Calculated properties

A (001) slab of tetragonal intermetallic In2Ga [I4/mmm, No. 139] (6.3 Å thin film) was studied in DFT-PBE (remark: doubtful: it includes the strain energy of another functional's geometry), where its surface formation energy equals 0.32 J m-2.

The (100) surface of Ni2GeSi [P21] (18.2 Å film) was studied in RPBE, where its calculated band gap equals 0.00 eV.

A (010) slab of orthorhombic tantalum oxide (Ta2O5) [Cmmm, No. 65] (13.1 Å thin film) was studied in PW91, where its E_vac − E_VBM equals 5.67 eV.

Within DFT-PBEsol, a (001) slab of monoclinic NiWO4 (7.4 Å thin film) is found to have an E_vac − E_VBM of 6.29 eV.

A neutral Si vacancy (site 1 of 9) in Si3C [P3m1] (36-atom cell, C-rich) was studied in DFT-PBEsol, where its E_f equals -0.79 eV.

A 2D sheet of monoclinic ordered GaTe0.5Se0.5 [Cm, No. 8] (number of layers: 1) was studied in MACE-MPA-0+D3(BJ) (machine-learned potential), where its cleavage energy equals 0.33 J m-2.

hexagonal lanthanum nickel iodide (La2Ni2I) [P-6m2, No. 187] was studied in MACE-MPA-0 (machine-learned potential), where its cell volume per atom equals 26.7 A^3/atom.

A (100) slab of MnP-type NiSi (7.7 Å thin film) was studied in DFT (LDA), where its E_vac − E_F equals 5.06 eV. In the lab, NiSi (Pnma) shows a work function of 4.82 eV.

Within PET-OMat-S (machine-learned potential), a 2D sheet of CdMnBrCl3 is found to have an E_mix (reference: CdMnCl4 and CdMnBr4 sheets of the same type) of 0.534 meV per atom.

A sheet of In3GaSe3S [Cm] (1 layer) was studied in DFT (LDA), where its CBM effective mass equals 0.20 m0.

Within rVV10, a (10-10) slab of NiAs-type VP (5.3 Å thin film) is found to have an E_vac − E_F of 5.02 eV.

The (11-20) surface of ZrTaC2 [R-3m] (9.6 Å film) was studied in DFT-PBEsol, where its surface formation energy equals 3.58 J m-2.

A neutral vacancy on the Hf sublattice in rutile HfO2 (O-rich limit, 24-atom supercell) was studied in DFT (LDA), where its E_f equals 6.75 eV.

A (110) slab of alpha-Sn (hydrogen-terminated film, 7.0 Å thick) was studied in DFT-PBE, where its E_vac − E_VBM equals 4.70 eV.

A (110) slab of tetragonal intermetallic MnAu2 [I4/mmm, No. 139] (11.8 Å thin film) was studied in DFT-PBE, where its calculated band gap equals 0.00 eV.

Within DFT-PBE, tetragonal intermetallic TiVMnCo [P4mm, No. 99] is found to have a total magnetic moment per atom of 0.22 μB per atom.

Within PET-OMat-S (machine-learned potential), a neutral vacancy on the Mo sublattice in hexagonal ordered W0.5Mo0.5N [P63/mmc, No. 194] (32-atom supercell, elemental reference states) is found to have an E_f of -0.04 eV.

A Pd substitutional in Ag (1 in every 27 substituted) was studied in DFT-PBE, where its lattice constant a equals 4.141 Å, its average distance from the dopant site to its 12 nearest neighbors equals 2.913 Å and its ΔV/V (per-atom volumes) equals -0.686 %.

Within DFT (LDA), a neutral Zn vacancy (site 5 of 5) in ZnS [Cm] (30-atom cell, Zn-rich) (remark: doubtful: it includes the strain energy of another functional's geometry) is found to have an E_f of 4.46 eV.

A neutral vacancy on the Ag sublattice in delafossite AgInO2 [R-3m, No. 166] (28-atom supercell, elemental reference states) was studied in PBE+D4 (remark: doubtful: it includes the strain energy of another functional's geometry), where its E_f equals 1.66 eV.

Sn substituting for In (site 1 of 2) in In3GaAl2Sb6 [P-4m2] (1 in 6) was studied in PET-MAD-S 1.6 (machine-learned potential), where its substitution energy equals 0.62 eV.

A 2D sheet of SnBiSbSe4 was studied in DFT-PBEsol (remark: doubtful), where its E_vac − E_CBM equals 5.43 eV.

Within DFT-PBE, tetragonal Nb2SiC [P4/mmm, No. 123] is found to have a density of states within about 0.2 eV of the Fermi energy of 0.529 states/eV per atom and a mean Fermi velocity ⟨v_F⟩ of 5.643 10⁵ m/s.

A Sn atom occupying a Bi lattice site (site 2 of 3) in trigonal PtBi2 [P31m, No. 157] (1 in every 18 substituted) was studied in DFT-r2SCAN, where its density of states within about 0.4 eV of the Fermi energy equals 0.389 states/eV per atom.

Within DFT-HSE06, a W atom occupying a Ta lattice site (site 2 of 2) in rhombohedral ordered Na0.5Li0.5TaO3 [R3, No. 146] (1 in every 8 substituted) (remark: doubtful) is found to have a net spin magnetisation per cell of 0.500 μ_B and a maximum site-projected spin moment of 0.257 μ_B.

tetragonal strontium nickel molybdenum oxide (Sr2NiMoO6) [I4/m, No. 87] was studied in DFT-PBE, where its calculated maximum gap around the Fermi energy equals 0.867 eV and its calculated energy gap between occupied and unoccupied states equals 0.867 eV. In experiments on Sr2NiMoO6 (I4/m), the band gap is 2.1 eV (nanostructure, optical absorption).

Within DFT-PBE, the (11-20) surface of In4AlAs5 [R3m] (4.3 Å film) is found to have an E_vac − E_VBM of 5.21 eV.

Within LDA+SOC, a sheet of WSSe [R3m] (1 layer) (remark: doubtful) is found to have an E_vac − E_CBM of 4.38 eV.

A Pb atom occupying a Ga lattice site (site 3 of 5) in triclinic Ga5AlAs4Sb2 [P1, No. 1] (1 in every 10 substituted) was studied in DFT-r2SCAN, where its lattice constant a equals 4.181 Å, its unit-cell edge length b equals 7.241 Å, its unit-cell parameter c equals 11.02 Å, its average distance from the dopant site to its 4 nearest neighbors equals 2.762 Å and its ΔV/V (per-atom volumes) equals 3.899 %.

Within DFT-PBEsol, a neutral vacancy on the Li sublattice (13-fold site) in cubic lithium silicide (Li15Si4) [I-43d, No. 220] (calculated in a cell of 38 atoms) is found to have an average nearest-neighbor outward relaxation at the defect site of -0.050 Å and a largest atomic shift in the host crystal of 0.405 Å.

cubic BaPbSO6 [F-43m, No. 216] was studied in DFT-PBEsol, where its density of states within about 0.2 eV of the Fermi energy equals 1.255 states/eV per atom.

Within DFT-r2SCAN, a (110) slab of Mo (20.1 Å thin film) is found to have an E_vac − E_F of 4.57 eV. Experimentally, it has a work function of 4.95 eV ((110) face).